Ti2RhN [R-3m] | r2SCAN+SOC | formation energy from the elements -1.30 eV atom⁻¹
NbZrGe2As2 [P4mm], lattice parameters set to HfZrGe2As2 values | WC | DOS within ~0.2 eV of E_F 0.276 states/eV per atom
Nb5Zn [Cmmm] | HSE06 | lowest zone-center optical phonon frequency (negative if imaginary) 105.7 cm⁻¹
In4Al2NAs5 [Pm], lattice parameters set to In4Al2NP5 values | HISS | calculated band-gap energy 0.20 eV
CsH2P [Amm2] | LDA | volume 19.7 Å³ per atom
Sr3Fe2O5 [Immm] | r²SCAN | volume 14.4 Å³ per atom
ordered AlAs0.625Sb0.375 [R3m] | PET-OMAD-S (machine-learned potential) | bulk modulus K 60 GPa
TaPO5 [P4/nmm] | HSE06 | calculated minimum vertical band gap 5.930 eV
indium orthoniobate [Pnc2], (001) biaxial strain, ε = +2.4% | r²SCAN | volume 12.4 Å³ per atom [experiment: unstrained InNbO4 (P2/c): volume = 11.96 Å³/atom (diffraction)]
Cs2NaAlCl6 [Fm-3m] | PBEsol (remark: without LO-TO splitting) | top zone-centre optical mode 337 cm⁻¹
W4GaGeC2 [P-6m2] | r²SCAN | room-temperature resistivity 40.5 μΩ-cm
PtNiGeSi [Pmn21] | HSE06 | volume 14.2 Å³ per atom
MgTlInSnS4 [I222] | PBEsol | highest zone-center phonon frequency of the computed cell 363.1 cm⁻¹
NaCuHgSnSe4 [I-4], (110) biaxial strain, ε = -1.2% | PBEsol (remark: without LO-TO splitting) | top zone-centre optical mode 233 cm⁻¹
Ba2Sb [Fm-3m] | rev-vdW-DF2 | lowest zone-center optical phonon frequency (negative if imaginary) 77.23 cm⁻¹
ordered SrZr0.5Ti0.5N2 [P4mm] | PBEsol (remark: doubtful: two programs disagree under PBEsol) | ε(0) 26.9
Y3GaSe2 [C2/m] | WC | DOS within ~0.4 eV of E_F 0.290 states/eV per atom
ordered PtSe0.5S0.5 [Fmmm] | PET-OMAD-S (machine-learned potential) | Hill shear modulus 22.71 GPa | polycrystalline Young's modulus (Hill) 64.07 GPa | highest zone-center phonon frequency of the computed cell 395.8 cm⁻¹ | Poisson's ratio ν_H in the Hill approximation 0.410 | polycrystalline longitudinal elastic wave velocity v_l 3.769 km s⁻¹ | v_t (polycrystal) 1.469 km s⁻¹
calcium indium oxide [Fd-3m] | PBEsol | conduction-band effective mass 0.30 m_0
double perovskite strontium aluminum tantalate | r²SCAN (remark: without LO-TO splitting) | top zone-centre optical mode 868 cm⁻¹
SnPtTe4 [Imma] | LAK | DOS within ~0.4 eV of E_F 0.298 states/eV per atom
TiNbO4 [I-4m2], -1% axial strain in the [001] direction | HSE06 | volume 12.4 Å³ per atom
NbWO4 [Cmmm] | WC | calculated band-gap energy 0.00 eV
Y2ZnAl [P4/mmm] | HSE06 | elastic tensor component C13 48.18 GPa | elastic tensor component C33 101.5 GPa | elastic tensor component C44 66.30 GPa | Poisson's ratio ν_H in the Hill approximation 0.215 | polycrystalline longitudinal elastic wave velocity v_l 5.079 km s⁻¹ | v_t (polycrystal) 3.062 km s⁻¹
Sc6YInO12 [R-3] | TPSS | calculated minimum vertical band gap 4.550 eV
Ni8Ga [I4/mmm] | PBEsol | bulk modulus K 220 GPa
LaNi2Ga2 [I4/mmm] | revTPSS | calculated band-gap energy 0.00 eV
TaNb2Si2 [P4/mbm] | MS1 | DOS within ~0.4 eV of E_F 0.515 states/eV per atom
CaSn2Ge2 [C2/m] | PET-MAD-S 1.6 (machine-learned potential) (remark: doubtful: it relaxed to a cell whose proportions differ from the given one's by over 8%) | highest zone-center phonon frequency of the computed cell 196.1 cm⁻¹
SnSi5P6 [Cm] | HSE06 (remark: doubtful: it includes the strain energy of another functional's geometry) | enthalpy of mixing ΔH_mix from the R3m end members SnP and SiP 23.38 meV per atom
ordered Ba0.25Sr0.75O [Pm-3m], (001) biaxial strain, ε = -2% | r²SCAN (remark: without LO-TO splitting) | top zone-centre optical mode 329 cm⁻¹
Pt2Cd [P-3m1], lattice parameters set to Pt2Ag values | LDA | DOS within ~0.2 eV of E_F 0.487 states/eV per atom | Fermi velocity averaged over the Fermi surface 6.928 10⁵ m/s